Compound; Symmetry; Case; Theory; Result; experiment
GaBNSb; P3m1; at 4.5 GPa; r²SCAN+rVV10; "unit-cell parameter a 3.211 Å; unit-cell edge length c 19.65 Å; D_calc 6.143 g/cc; average distance from each atom to its closest neighbor 1.976 Å; smallest first-neighbour distance of gallium 1.896 Å; first-shell Ga bond distance (max.) 3.417 Å"; -
C₆H₁₈Cl₄P₂Si; P2₁/c; at 2 GPa; HSE06+D3; "unit-cell parameter a 6.272 Å; lattice parameter b 7.884 Å; unit-cell edge length c 12.68 Å; D_calc 1.744 g/cc; average distance from each atom to its closest neighbor 1.313 Å; smallest first-neighbour distance of hydrogen 1.086 Å"; -
GaAl₆Sb₄As₃; R3m; +1.5% biaxial strain in the (0001) plane; HSE06 hybrid DFT; "unit-cell parameter a 4.275 Å; unit-cell edge length c 71.75 Å; D_calc 4.138 g/cc; average distance from each atom to its closest neighbor 2.555 Å; smallest first-neighbour distance of arsenic 2.466 Å; first-shell As bond distance (max.) 2.571 Å"; -
Ba₄Pt₂AuZn; P-6m2; -; r2SCAN meta-GGA; "unit-cell parameter a 4.666 Å; unit-cell edge length c 16.76 Å; D_calc 6.314 g/cc; average distance from each atom to its closest neighbor 3.025 Å; smallest first-neighbour distance of gold 2.694 Å; first-shell Au bond distance (max.) 2.694 Å"; -
Cu₂GeO₃; Imm2; -; r2SCAN meta-GGA; "unit-cell parameter a 2.998 Å; lattice parameter b 10.92 Å; unit-cell edge length c 4.341 Å; D_calc 5.789 g/cc; average distance from each atom to its closest neighbor 1.822 Å"; -
LaYPt₄Ni₆; Immm; spins ferromagnetic; DFT (PBEsol); "unit-cell parameter a 5.082 Å; lattice parameter b 8.241 Å; unit-cell edge length c 8.813 Å; D_calc 12.24 g/cc; average distance from each atom to its closest neighbor 2.586 Å"; -
ZrMo₂O₈; P-3m1; +2% uniaxial strain along [11-20]; rev-vdW-DF2; "unit-cell parameter a 5.784 Å; unit-cell edge length c 5.561 Å; D_calc 4.130 g/cc; average distance from each atom to its closest neighbor 1.799 Å; smallest first-neighbour distance of molybdenum 1.726 Å; first-shell Mo bond distance (max.) 1.804 Å"; unstrained ZrMo2O8 (phase not stated): density 3.9 g/cm³
Ca₃CdZn₂N₂As₂; Pm; -; HSE06 hybrid DFT; "unit-cell parameter a 6.701 Å; lattice parameter b 3.821 Å; unit-cell edge length c 7.727 Å; D_calc 4.747 g/cc; average distance from each atom to its closest neighbor 2.217 Å; conventional unit-cell parameter β 106.9 degrees"; -
Pb₃CdSSe₃; Imm2; +2% uniaxial strain along [100]; r²SCAN+rVV10; "unit-cell parameter a 4.185 Å; lattice parameter b 8.451 Å; unit-cell edge length c 12.28 Å; D_calc 7.673 g/cc; average distance from each atom to its closest neighbor 2.771 Å; smallest first-neighbour distance of sulfur 2.681 Å"; -
InSb; Cmcm; +1% biaxial strain in the (100) plane; r2SCAN meta-GGA; "unit-cell parameter a 6.050 Å; lattice parameter b 6.228 Å; unit-cell edge length c 18.61 Å; D_calc 6.724 g/cc; average distance from each atom to its closest neighbor 2.972 Å; smallest first-neighbour distance of indium 3.025 Å"; unstrained InSb (cubic, F-43m): density 5.78 g/cm³
NbOBrI₂; C2/m; +0.5% biaxial strain in the (010) plane; r²SCAN+D3(BJ); "unit-cell parameter a 14.21 Å; lattice parameter b 3.848 Å; unit-cell edge length c 12.27 Å; D_calc 4.950 g/cc; average distance from each atom to its closest neighbor 2.376 Å; smallest first-neighbour distance of niobium 1.928 Å"; -
V₄CrIr₅; P4/mmm; -; r2SCAN meta-GGA; "unit-cell parameter a 2.719 Å; unit-cell edge length c 18.30 Å; D_calc 14.93 g/cc; average distance from each atom to its closest neighbor 2.644 Å"; -
PdAuAg₂Sn₆; P2; -; r2SCAN meta-GGA; "unit-cell parameter a 5.960 Å; lattice parameter b 6.527 Å; unit-cell edge length c 6.639 Å; D_calc 8.719 g/cc; average distance from each atom to its closest neighbor 2.776 Å; conventional unit-cell parameter β 114.8 degrees"; -
Pb₂Al₂O₅; Immm; -; r2SCAN meta-GGA; "unit-cell parameter a 3.973 Å; lattice parameter b 6.085 Å; unit-cell edge length c 15.27 Å; D_calc 4.931 g/cc; average distance from each atom to its closest neighbor 1.866 Å"; Pb2Al2O5 (cubic): density 6650 kg/m³
PbHg4Te5; I-4m2; -; HSE06 hybrid DFT; "unit-cell parameter a 4.700 Å; unit-cell edge length c 34.16 Å; D_calc 7.252 g/cc; average distance from each atom to its closest neighbor 2.880 Å"; -
B₅AlP₅As; P3m1; +1.5% uniaxial strain along [11-20]; r2SCAN meta-GGA; "unit-cell parameter a 3.317 Å; unit-cell edge length c 16.78 Å; D_calc 3.200 g/cc; average distance from each atom to its closest neighbor 2.013 Å; smallest first-neighbour distance of aluminum 2.214 Å; first-shell Al bond distance (max.) 2.375 Å"; -
CaCu₂O₃; Pmmn; +0.5% biaxial strain in the (001) plane; r2SCAN meta-GGA; "unit-cell parameter a 4.094 Å; lattice parameter b 10.17 Å; unit-cell edge length c 3.528 Å; D_calc 4.864 g/cc; average distance from each atom to its closest neighbor 1.927 Å; smallest first-neighbour distance of oxygen 1.855 Å"; CaCu2O3 (orthorhombic buckled two-leg ladder, Pmmn): a = 9.949 Å (10 K, Pmmn setting, neutron powder diffraction, on the paper's own axes)
Ti₃Mo₂Al; P4/mmm; at 8 GPa; r2SCAN meta-GGA; "unit-cell parameter a 3.183 Å; unit-cell edge length c 9.034 Å; D_calc 6.577 g/cc; average distance from each atom to its closest neighbor 2.670 Å; smallest first-neighbour distance of aluminum 2.756 Å; first-shell Al bond distance (max.) 3.183 Å"; -
PdCrTe4; P2/m; -; r²SCAN+rVV10; "unit-cell parameter a 5.593 Å; lattice parameter b 4.012 Å; unit-cell edge length c 6.847 Å; D_calc 7.229 g/cc; average distance from each atom to its closest neighbor 2.697 Å; conventional unit-cell parameter β 90.12 degrees"; -
MoNiCuAl; P4mm; -; DFT (PBEsol); "unit-cell parameter a 2.708 Å; unit-cell edge length c 6.878 Å; D_calc 8.072 g/cc; average distance from each atom to its closest neighbor 2.514 Å; smallest first-neighbour distance of aluminum 2.447 Å; first-shell Al bond distance (max.) 2.708 Å"; -
pre-perovskite PbTiO₃; I4/m; -; r2SCAN meta-GGA; "unit-cell parameter a 12.47 Å; unit-cell edge length c 3.790 Å; D_calc 6.833 g/cc; average distance from each atom to its closest neighbor 1.918 Å"; "a = 12.385, c = 3.82 Å (293 K, diffraction); PbTiO3 (P4mm): density 7.9 g/cm³ (single crystal)"
ZnGeP₂; Aem2; -; r2SCAN meta-GGA; "unit-cell parameter a 7.691 Å; lattice parameter b 7.699 Å; unit-cell edge length c 10.78 Å; D_calc 4.160 g/cc; average distance from each atom to its closest neighbor 2.313 Å"; ZnGeP2 (chalcopyrite, I-42d): density 4.17 g/cm³
Mo₅Ge₃; I4/mcm; +0.75% uniaxial strain along [001]; r2SCAN meta-GGA; "unit-cell parameter a 9.829 Å; unit-cell edge length c 4.996 Å; D_calc 9.601 g/cc; average distance from each atom to its closest neighbor 2.559 Å; smallest first-neighbour distance of germanium 2.498 Å; first-shell Ge bond distance (max.) 2.836 Å"; unstrained Mo5Ge3 (W5Si3 type, I4/mcm): a = 9.837, c = 4.973 Å
hexagonal Mn₃Sn; -; -; r2SCAN meta-GGA; "unit-cell parameter a 5.754 Å; unit-cell edge length c 4.602 Å; D_calc 7.135 g/cc; average distance from each atom to its closest neighbor 2.828 Å; min. NN distance for Sn 2.858 Å"; a = 5.66, c = 4.53 Å (hexagonal DO19)
Cd3Sn2Se2Te3; C2/m; -; DFT (PBEsol); "unit-cell parameter a 13.98 Å; lattice parameter b 4.270 Å; unit-cell edge length c 10.34 Å; D_calc 6.944 g/cc; average distance from each atom to its closest neighbor 2.870 Å; conventional unit-cell parameter β 120.2 degrees"; -
Hf₂ZrCo; Cmc2₁; -1.6% uniaxial strain along [100]; r2SCAN meta-GGA; "unit-cell parameter a 3.146 Å; lattice parameter b 10.76 Å; unit-cell edge length c 9.072 Å; D_calc 10.97 g/cc; average distance from each atom to its closest neighbor 2.561 Å; smallest first-neighbour distance of zirconium 2.557 Å"; -
C₄OS₅; Pc; at 4 GPa; HSE06+D3; "unit-cell parameter a 3.673 Å; lattice parameter b 10.14 Å; unit-cell edge length c 8.413 Å; D_calc 2.432 g/cc; average distance from each atom to its closest neighbor 1.522 Å; smallest first-neighbour distance of carbon 1.210 Å"; C4OS5 (Pc): a = 3.964, b = 11.021 Å (single crystal, 294 K, single-crystal X-ray diffraction, on the paper's own axes)
CoPtNi₂Si₅; Imm2; +1.5% biaxial strain in the (001) plane; r2SCAN meta-GGA; "unit-cell parameter a 3.835 Å; lattice parameter b 3.845 Å; unit-cell edge length c 16.37 Å; D_calc 7.042 g/cc; average distance from each atom to its closest neighbor 2.306 Å; smallest first-neighbour distance of platinum 2.479 Å"; -
BaSrIrMg; R3m; -2.4% biaxial strain in the (0001) plane; r2SCAN meta-GGA; "unit-cell parameter a 4.440 Å; unit-cell edge length c 25.49 Å; D_calc 5.053 g/cc; average distance from each atom to its closest neighbor 2.933 Å; smallest first-neighbour distance of barium 3.345 Å; first-shell Ba bond distance (max.) 3.381 Å"; -
Co2Pt2PdNi; P4mm; -; DFT (PBEsol); "unit-cell parameter a 2.659 Å; unit-cell edge length c 10.88 Å; D_calc 14.54 g/cc; average distance from each atom to its closest neighbor 2.601 Å; smallest first-neighbour distance of palladium 2.591 Å; first-shell Pd bond distance (max.) 2.659 Å"; -
FeCo₂B; Pnma; -; DFT (PBEsol); "unit-cell parameter a 5.198 Å; lattice parameter b 6.485 Å; unit-cell edge length c 4.348 Å; D_calc 8.363 g/cc; average distance from each atom to its closest neighbor 2.035 Å; smallest first-neighbour distance of cobalt 2.017 Å"; -
C₁₀H₆O₆; C2/c; at 1.5 GPa; HSE06+D3; "unit-cell parameter a 12.66 Å; lattice parameter b 6.449 Å; unit-cell edge length c 10.07 Å; D_calc 1.807 g/cc; average distance from each atom to its closest neighbor 1.170 Å; smallest first-neighbour distance of hydrogen 1.011 Å"; C10H6O6 (C2/c): a = 13.226, b = 6.747, c = 10.358 Å (296 K, X-ray diffraction, on the paper's own axes)